Simulation summary

| formula | space group | system | functional | remark | result | experiment |
|---|---|---|---|---|---|---|
| ordered NbAs0.25P0.75 | Cm | +3% (001) biaxial strain, out-of-plane dimension fixed | PBE | - | calculated bandgap 0.00 eV | - |
| cubic AlV2O4 | - | starting from the Fd-3m phase | WC | - | DOS near EF (about ±0.4 eV) 0.609 states/eV per atom; spin polarization P close to the Fermi level 44.83 %; maximum local spin moment 1.731 Bohr magnetons | - |
| tetragonal BaTiO3 | P4mm | - | rigid-ion Morse (force field) | doubtful | V/N 12.8 Å3/atom | volume = 12.81 Å³/atom (298 K, diffraction) |
| Ag2AuSn | P3m1 | +1.5% (0001) biaxial strain, out-of-plane dimension fixed | vdW-DF-cx | doubtful | DOS near EF (about ±0.2 eV) 0.305 states/eV per atom | - |
| Cr5P4I4 | P3m1 | +3% (0001) biaxial strain, out-of-plane dimension fixed | PBEsol | - | DOS near EF (about ±0.4 eV) 0.322 states/eV per atom; spin polarization P close to the Fermi level 46.02 %; maximum local spin moment 2.607 Bohr magnetons; energy relative to the unstrained structure 15.96 meV/atom; average in-plane normal stress (+ tensile, − compressive) 3.757 GPa | - |
| NbSi4C5 | P3m1 | - | MACE-MPA-0 (machine-learned potential) | without LO-TO splitting | highest-frequency Γ mode without LO–TO splitting 823 1/cm | - |
| AgIn | P3m1 | - | r2SCAN | - | average band velocity magnitude at EF 9.958 10⁵ m/s | - |
| NiAlF5 | C2/m | +0.8% biaxial strain in the (001) plane | PBEsol+U | - | maximum local spin moment 1.811 Bohr magnetons; energy relative to the unstrained structure 1.288 meV/atom; average in-plane normal stress (+ tensile, − compressive) 2.213 GPa | - |
| In2Al2BAs5 | Cm | -3% (001) biaxial strain, out-of-plane dimension fixed | HSE06@PBE | - | calculated bandgap 1.11 eV | - |
| NaAgB2Te4 | I422 | - | PBE+D3(BJ) | - | calculated bandgap 0.00 eV | - |
| AgHF2 | R-3m | - | PBEsol | doubtful; without LO-TO splitting | highest-frequency Γ mode without LO–TO splitting 1578 1/cm | - |
| Co3NiSiSn | P3m1 | same cell size and shape as Co3NiSiGe | PBE | - | DOS near EF (about ±0.2 eV) 0.850 states/eV per atom | - |
| TiFe3O6 | R3 | - | PBE | - | magnetization M 0.40 Bohr magnetons per atom | - |
| Sn3PbO4 | - | sheet, +1.6% uniaxial strain in its plane, at right angles to a shortest lattice vector, other dimensions held | optB86b-vdW | doubtful | CBM depth below vacuum 2.97 eV | - |
| ordered K0.5Na1.5Ga3 | I4mm | +3% (001) biaxial strain | LDA | doubtful | energy relative to the unstrained structure 12.34 meV/atom | - |
| PtS2 | P-3m1 | +2% (0001) biaxial strain, out-of-plane dimension fixed | PBE+D3(BJ) | without LO-TO splitting | highest-frequency Γ mode without LO–TO splitting 319 1/cm | PtS2 (P-3m1): highest zone-centre phonon = 343 cm⁻¹ (film, Raman) |
| Ni2GaBi | Pmn21 | +1.6% (001) biaxial strain, out-of-plane dimension fixed | PBE | - | mean nearest-neighbour distance 2.555 Å; shortest Ni–X distance (X in the first shell) 2.467 Å; maximum distance from Ni to its first-shell neighbors 3.098 Å | - |
| MgMnO2 | P4/mmm | same cell size and shape as MgFeO2 | LDA | - | magnetization M 0.75 Bohr magnetons per atom | - |
| ordered Nb0.5Ta0.5P | P-6m2 | - | PBE | - | average band velocity magnitude at EF 3.698 10⁵ m/s | - |
| TlGaSeTe | R3m | [1-100]–[0001] shear strain: +2.4% | optB88-vdW | doubtful: the gap is so narrow that the bands may be crossed or inverted | calculated bandgap 0.03 eV | - |
| ScVTe4 | P-6m2 | - | PBE+D3(BJ) | - | density ρ 6.462 g/cc; mean nearest-neighbour distance 2.799 Å; unit-cell parameter a 3.599 Å; unit cell dimension c 13.89 Å; avg. NN distance at the Sc site (6 neighbors) 2.897 Å | - |
| ordered Ga0.5Al0.5P | R3m | R3m ordering, 38% unlike pairs | MACE-MPA-0 (machine-learned potential) | - | formation energy -0.53 eV/atom | - |
| BaSnNCl | R3m | - | PW91 | - | calculated bandgap 1.53 eV | - |
| MgMn6Sn6 | P6/mmm | -0.5% (0001) biaxial strain | PBEsol | - | magnetization M 1.02 Bohr magnetons per atom | - |